Formula	Symmetry	System	Theory	Result	experimental value
Sr2NbTiO6	P4/mmm, tetragonal	-	MACE-MPA-0 (machine-learned potential)	lowest Γ-point phonon frequency excluding acoustic modes (imaginary reported as negative) -71.27 cm-1	-
ordered Hf0.25Ti0.75Se2	I-42m, tetragonal	-	MACE-MPA-0 (machine-learned potential)	mean atomic volume 22 Å³/atom	-
HfZrS4	P-3m1	-	PBE+D3(BJ)	unit-cell edge length a 3.615 Å; c lattice constant 22.95 Å; density ρ 5.088 g/cm³; mean NN distance 2.546 Å	-
HgGeNAs	P3m1, trigonal	constrained to the HgSiNAs lattice	B3LYP	calculated band gap Eg 0.0 eV	-
GdLuBr6	-	nanosheet	PW91+U	max. atomic spin moment ms 7.015 Bohr magnetons	-
ZrNCl	-	nanosheet, +0.75% in-plane uniaxial strain perpendicular to the shortest lattice vector	DFT-LDA	electron affinity 5.1 eV	-
chalcopyrite CuAlTe2	-	-	DFT (PBE)	calculated band gap Eg 1.0 eV	band gap = 2.06 eV
GeSnS2Se2	-	nanosheet, +1.2% uniaxial strain along the shortest lattice vector	DFT-LDA	electron effective mass m* 0.33 m_e	-